Calculated properties

Calculations on LaAu2Cd2 in I4/mmm with DFT (PBEsol) yield a mean density of states in a window of roughly ±0.2 eV centred on EF of 0.514 states/eV per atom. With SCAN, we obtain for PdCu in R-3m a calculated Eg of 0.00 eV. In experiments on PdCu (Pm-3m), the band gap is 0 eV (metallic, no gap). With PET-MAD-S 1.6 (machine-learned potential), we obtain for Y2P in P4/nmm a B0 of 70 GPa. With SevenNet-0 (machine-learned potential), we obtain for HfS in P63/mmc a formation energy from the elements of -1.40 eV per atom. Calculations on Ba3Fe2GeO9 in P-3m1 (at the lattice parameters of Ba3Fe2SnO9) with BLYP yield a mean density of states in a window of roughly ±0.4 eV centred on EF of 0.297 states/eV per atom, a spin polarization near the Fermi level of -1.11 % and a largest on-site spin moment of 3.186 μ_B. With GFN1-xTB (tight binding), we obtain for B4As3P in P-43m an isotropic shear modulus μ (Hill approximation) of 129.8 GPa, a Hill-averaged Young's modulus of 305.1 GPa, a C11 of 290.0 GPa, a C12 of 89.64 GPa and a C44 of 154.4 GPa. Calculations on C22H15Cl2O6P in P1 with PBEsol+D3(BJ) (remark: doubtful) yield a hole effective mass (harmonic mean over directions) of 3.735 m₀. With optB88-vdW, we obtain for BaSrPb2Se4 in P2/m a calculated Eg of 1.55 eV. With DFT (PBEsol), we obtain for CMn2 in C2/m (spins parallel) a cell volume per atom of 9.5 Å3/atom. With MACE-MPA-0+D3(BJ) (machine-learned potential), we obtain for cubic potassium hexabromotellurate a cell volume per atom of 34.1 Å3/atom. When it is measured, the volume is 34.47 Å³/atom (diffraction). Calculations on CuGaBr4 in I-4 with r2SCAN-L (remark: doubtful: it relaxed to a cell whose proportions differ from the given one's by over 8%) yield a formation energy from the elements of -0.85 eV per atom. Calculations on phosphorus in Cmme with rev-vdW-DF2 yield a ρ_calc of 2.806 g/cm3, a nearest-neighbor distance averaged over all atoms of 2.186 Å, a lattice constant a of 3.253 Å, a unit-cell parameter b of 5.618 Å, a lattice parameter c of 4.011 Å and a mean first-shell distance at the P site of 2.186 Å. As measured, P (molecular P4) has a density of 1.82 g/cm³.